[r2SCAN] InB4NAs4 (space group R3m), +2.4% biaxial strain in the (10-10) plane (remark: doubtful: the gap is so narrow that the bands may be crossed or inverted): calculated direct band gap = 0.113 eV
[PBEsol] Cu2InAlSe4 (space group I-4), +1.5% biaxial strain in the (001) plane: calculated direct band gap = 0.212 eV
[DD-RSH-CAM] trigonal SnMgF6 (space group P312): calculated direct band gap = 12.32 eV
[HSE06] Be2Cd3S3Te2 (space group R3m): calculated direct band gap = 0.877 eV, directional harmonic mean hole mass ⟨1/mh*⟩⁻¹ = 0.386 m₀
[HSE06] trigonal IrLiTe2 (space group P-3m1), +4.5% shear, axes [11-20] and [1-100]: calculated direct band gap = 0.971 eV, E_strained − E_unstrained = 7.723 meV per atom, τ_shear = 2.530 GPa
[r2SCANh] Sb2Se2Te (space group R-3m), -2% uniaxial strain along [0001]: calculated direct band gap = 0.568 eV
[MN12-SX] tetragonal Si4C3Ge (space group I-42m), +1% axial strain in the [110] direction: calculated direct band gap = 0.970 eV
[PBEsol] rhombohedral B4P2AsSb (space group R3m): calculated direct band gap = 1.582 eV
[B3LYP+SOC] rhombohedral NbLaSr2O6 (space group R-3): calculated direct band gap = 5.369 eV
[HSE06] tetragonal ordered Cs0.5Li0.5Cl (space group P4/nmm): calculated direct band gap = 6.646 eV
[PBEsol] KLi4CuO2Se (space group P4/mmm): calculated direct band gap = 1.731 eV
[HSE06] tetragonal Cs2SeCl4Br2 (space group I4/mmm): calculated direct band gap = 3.212 eV
[HSE06] monoclinic KO3Cl: calculated direct band gap = 7.478 eV; vs lab value: band gap 8.0 eV (reflection and photoemission yield spectra)
[DD-RSH-CAM] chalcopyrite ZnSiP2, (001) plane strained biaxially by +1.5%: calculated direct band gap = 1.799 eV; vs lab value: unstrained ZnSiP2 (chalcopyrite, I-42d): smallest direct gap 2.98 eV (A transition, pseudodirect material)
[HSE06] rhombohedral Bi3GaAl2Rb3H3 (space group R3), +2% axial strain in the [1-100] direction: calculated direct band gap = 0.731 eV, E_strained − E_unstrained = 1.676 meV per atom, applied uniaxial stress (σ > 0 for tension) = 0.944 GPa
[HSE06] tetragonal ordered Zn0.5Cd0.5O (space group P4/mmm): calculated direct band gap = 2.715 eV
[HSE06] monoclinic MoHgO4 (space group C2/c), uniaxial strain ∥ [100]: +2.4%, transverse dimensions constant: calculated direct band gap = 3.667 eV
[r2SCAN0+SOC] orthorhombic BeHgCd2S4 (space group Pmm2): calculated direct band gap = 2.852 eV
[r2SCAN] rhombohedral NiPtTi2Ge2 (space group R3m), +2% axial strain in the [0001] direction: calculated direct band gap = 1.294 eV
[HSE06] orthorhombic CdCuCsTe2 (space group Cmme): calculated direct band gap = 2.940 eV
[PBEsol] TlK4CuO2S (space group P4/mmm): calculated direct band gap = 1.300 eV
[LDA] monoclinic NbTaSr2F14 (space group Pm), (001) plane strained biaxially by +0.75%: calculated direct band gap = 4.858 eV
[LDA] monoclinic Sn2Pb2SeSTe2 (space group Pm) (remark: doubtful: the gap is so narrow that the bands may be crossed or inverted): calculated direct band gap = 0.116 eV
[HSE06] Al5P3BiSb (space group R3m), +3.6% shear strain between [1-100] and [0001] (remark: doubtful): calculated direct band gap = 0.556 eV
[B3PW91] cubic SnIrTiLi (space group F-43m): calculated direct band gap = 2.607 eV
[HSE06] tetragonal AlPt2Zr2Sb (space group I-42d), at the lattice parameters of Zr2Ni2AlSb: calculated direct band gap = 1.698 eV
[PBEsol+U] SrGeTa2O8 (space group C2/m): calculated direct band gap = 4.393 eV
[HISS] rhombohedral InCdPSe (space group R3m): calculated direct band gap = 1.688 eV
[PBEsol] orthorhombic CdBa2O3 (space group Immm): calculated direct band gap = 1.815 eV
[PBEsol+D3(BJ)] rhombohedral MgSrNH (space group R3m): calculated direct band gap = 1.814 eV
[evGW0@r2SCAN] Ca2PF (space group Pmmn), +3% biaxial strain in the (001) plane: calculated direct band gap = 2.830 eV
[HSE06] scheelite-type MoPbO4, 3 GPa: calculated direct band gap = 3.678 eV